lanthanum gallium niobium oxide La6Ga11NbO28 (space group C2)
functional: DFT-r2SCAN
shear modulus: 42 GPa
Young's modulus: 115 GPa

intermetallic YScAl (space group Cmcm)
functional: Meep, on r²SCAN
contrast of the mask's dense lines: 94.5 %
mask's difference in best focus between two pitches: 10.0 nm

CdSbS2Cl (space group Pnma)
functional: r²SCAN+rVV10
volume: 23.3 Å³ per atom
experiment: volume = 23.80 Å³/atom (293 K, diffraction)

barium cobalt aluminum fluoride Ba2Co2AlF11 (space group P32)
functional: r²SCAN+U
density: 4.78 g/cm³
energy above competing phases: 32 meV/atom

LiBC (space group P63/mmc)
functional: Meep, on r²SCAN with the gap of HSE06
wire grid's extinction ratio at 193 nm: 15.8 dB
wire grid's transmittance at 193 nm: 35 %

praseodymium copper iron oxide Pr2CuFeO6 (space group P21/c)
functional: r²SCAN+U
remark: 4f moments left out
largest atomic moment: 3.77 μB
magnetisation: 0.30 T
lead of parallel spins over the best other order: 120 meV per magnetic atom

intermetallic Zr4Cu3 (space group I4/mmm), (112) surface
functional: DFT-r2SCAN
work function: 3.38 eV

β-LiGaO2
functional: DD-r²SCANH with spin-orbit coupling
calculated band gap: 6.86 eV
experiment: band gap = 5.2 eV